First-principles data

Task: estimate the MS0 result for As2Ba2Cd (No. 72).
Answer: calculated band gap 1.04 eV

Q: What does r2SCAN+SOC give for AsPt (No. 194)?
A: The density of states within about 0.2 eV of the Fermi level is 0.513 states/eV per atom and the mean Fermi velocity is 5.951 10⁵ m/s.

Q: What does DFT (PBEsol) give for Y2Cu2Te (P-6m2)?
A: The density of states within about 0.2 eV of the Fermi level is 0.627 states/eV per atom.

Task: estimate the mBEEF result for Mg2N3P (No. 36) (+1.2% biaxial strain in the (100) plane).
Answer: hole mass (harmonic mean over directions) 1.205 m_e

Task: estimate the HSE06+BSE result for ClH3Sn (No. 36).
Answer: binding energy of the lowest direct exciton 1.104 eV, energy of the lowest bright exciton 4.966 eV and refractive index at 589 nm with excitons 1.899

Q: What does r2SCAN meta-GGA give for Ta2O5 (C2/m) (+1.6% uniaxial strain along [001]) (remark: doubtful: it relaxed to a cell whose proportions differ from the given one's by over 8%)?
A: The calculated smallest direct gap is 3.782 eV.
In the lab, unstrained Ta2O5 (Amm2) shows a band gap of 4.0 eV (powder, diffuse reflectance).

Task: estimate the r2SCAN meta-GGA result for F12MnSnTl4 (No. 166) (at 4 GPa).
Answer: largest spin moment on one atom 2.743 μB

Task: estimate the r2SCAN meta-GGA result for AlCu2Rh (No. 25).
Answer: formation energy -0.28 eV per atom